DFT results

formula & space group & case & method & result & expt. \\
\hline
WMoZn12 & R-3m & - & PBE & average volume per atom 16.3 Å³/atom & - \\
ordered CsPbBr1.5Cl1.5 & R-3m & biaxially strained by -1% in the (0001) plane & HSE06@PBE & theoretical energy gap 2.21 eV & unstrained CsPbBr1.5Cl1.5 (alloy, Pnma): band gap 2.72 eV \\
CNNbW & Pmm2 & -4.5% biaxial strain parallel to (010), zero out-of-plane strain & PBEsol & mean nearest-neighbour (NN) spacing 2.110 Å; minimum first-shell distance around N 2.134 Å; longest N–neighbour distance in the first coordination sphere 2.149 Å & - \\
TiSiO4 & F-43m & on the lattice of GeSiO4 & PW91 & theoretical minimum direct band gap 4.922 eV & - \\
ordered GaSe0.5S0.5 & P-6m2 & -1.6% strain applied along the [1-100] axis & PBE+D3(BJ) & average volume per atom 22.9 Å³/atom & - \\
CaGe2Pd2 & I4/mmm & - & PBEsol & mean density of states in a window of roughly ±0.2 eV centred on EF 0.522 states/eV per atom; polarization-averaged intraband plasma energy 5.375 eV; ħω_p,ab 5.222 eV; ħω_p,c 5.669 eV; ρ0λ averaged over transport directions 10.87 10⁻¹⁶ Ω m²; product of resistivity and electron mean free path in the ab plane 10.53 10⁻¹⁶ Ω m² & - \\
NbMo & R-3m & - & LAK & mean density of states in a window of roughly ±0.2 eV centred on EF 0.901 states/eV per atom; average Fermi velocity 5.885 10⁵ m/s; structural energy difference relative to the Cmm2 form 319.9 meV per atom & - \\
F6MnRb3 & I4/mmm & - & RPBE & maximum local spin moment 3.655 μ_B & - \\